Simulation summary

orthorhombic lanthanum dititanate (space group Cmc2_1) by r²SCAN (remark: has imaginary modes; without LO-TO splitting) => ω_max(Γ) 815 1/cm
K2PtC2 (space group P-3m1) by r²SCAN (remark: without LO-TO splitting) => ω_max(Γ) 1844 1/cm; vs expt.: highest zone-centre phonon 1840 cm⁻¹ (powder, Raman)
La4RhO7 (space group C2/m) by PBEsol+U (remark: without LO-TO splitting) => ω_max(Γ) 567 1/cm
Sr2ZnSbAs (space group Cmc2_1) by r2SCAN+rVV10 (remark: without LO-TO splitting) => ω_max(Γ) 227 1/cm
CrOF (space group Cmcm) by r2SCAN+U+rVV10 (remark: without LO-TO splitting) => ω_max(Γ) 639 1/cm
CaHAsO4·2H2O (space group Cc) by r2SCAN+rVV10 (remark: without LO-TO splitting) => ω_max(Γ) 3575 1/cm
Ge3P4 (space group P-43m) by r²SCAN (remark: without LO-TO splitting) => ω_max(Γ) 371 1/cm
Eu2Si5N8 (space group Pmn2_1) by r²SCAN (remark: has imaginary modes; without LO-TO splitting) => ω_max(Γ) 1143 1/cm
Mn3Co8Si5 (space group Pm-3m) by r²SCAN (remark: without LO-TO splitting) => ω_max(Γ) 406 1/cm
Rb3TlCl6 (space group P2_1/c) by r2SCAN+rVV10 (remark: without LO-TO splitting) => ω_max(Γ) 268 1/cm
Nb2PtSe2S4 (space group C2/m) by r2SCAN+rVV10 (remark: without LO-TO splitting) => ω_max(Γ) 392 1/cm
Mg2Al3CrS8 (space group R-3m) by r²SCAN (remark: without LO-TO splitting) => ω_max(Γ) 423 1/cm
anti-Ruddlesden-Popper Ba4Sb2O by r2SCAN+rVV10 (remark: has imaginary modes; without LO-TO splitting) => ω_max(Γ) 216 1/cm
SrCaCuF6 (space group P-31c) by r²SCAN (remark: without LO-TO splitting) => ω_max(Γ) 461 1/cm
Co2P3O10 (space group C2/c) by r2SCAN+U (remark: has imaginary modes; without LO-TO splitting) => ω_max(Γ) 1171 1/cm
Ba3ZrF10 (space group Cmcm) by r²SCAN (remark: without LO-TO splitting) => ω_max(Γ) 540 1/cm
V3GaN (space group Cmcm) by r²SCAN (remark: without LO-TO splitting) => ω_max(Γ) 641 1/cm
AgPbOBr (space group P4/nmm) by r2SCAN+rVV10 (remark: has imaginary modes; without LO-TO splitting) => ω_max(Γ) 491 1/cm
Li6CuB4O10 (space group P-1) by r²SCAN (remark: without LO-TO splitting) => ω_max(Γ) 1518 1/cm
rhombohedral lanthanum nickel manganese oxide by r2SCAN+U (remark: without LO-TO splitting) => ω_max(Γ) 666 1/cm
Pd4Se (space group P-42_1c) by r²SCAN (remark: without LO-TO splitting) => ω_max(Γ) 218 1/cm
BaMnSb2 (space group I4/mmm) by r2SCAN+rVV10 (remark: has imaginary modes; without LO-TO splitting) => ω_max(Γ) 212 1/cm
actinium trichloride (space group P6_3/m) by r2SCAN+rVV10 (remark: without LO-TO splitting) => ω_max(Γ) 247 1/cm
Rb2CuFe(CN)6 (space group I4/mmm) by r²SCAN (remark: has imaginary modes; without LO-TO splitting) => ω_max(Γ) 2210 1/cm
CaMoO3 (space group C2/c) by r2SCAN+U (remark: has imaginary modes; without LO-TO splitting) => ω_max(Γ) 744 1/cm
PbSnTe2 (space group R3m) by r2SCAN+rVV10 (remark: without LO-TO splitting) => ω_max(Γ) 138 1/cm; vs expt.: Pb0.5Sn0.5Te (alloy, cubic rocksalt, Fm-3m): highest zone-centre phonon 29.04 cm⁻¹ (5 K, inelastic neutron scattering)
Na2MnCl4 (space group Pbam) by r2SCAN+U (remark: without LO-TO splitting) => ω_max(Γ) 265 1/cm
TiPtGa (space group P6_3/mmc) by r²SCAN (remark: without LO-TO splitting) => ω_max(Γ) 271 1/cm
silver rhodanide (space group C2/c) by r²SCAN (remark: without LO-TO splitting) => ω_max(Γ) 2183 1/cm; vs expt.: highest zone-centre phonon 2150 cm⁻¹ (powder, Raman)
Zr11Os4 (space group Fm-3m) by r²SCAN (remark: without LO-TO splitting) => ω_max(Γ) 233 1/cm
potassium iodoplatinate (space group P4/mnc) by r2SCAN+rVV10 (remark: has imaginary modes; without LO-TO splitting) => ω_max(Γ) 180 1/cm; vs expt.: K2PtI6 (P21/c): highest zone-centre phonon 184 cm⁻¹ (295 K, infrared absorption)
GeV4Te4S4 (space group F-43m) by r²SCAN (remark: without LO-TO splitting) => ω_max(Γ) 408 1/cm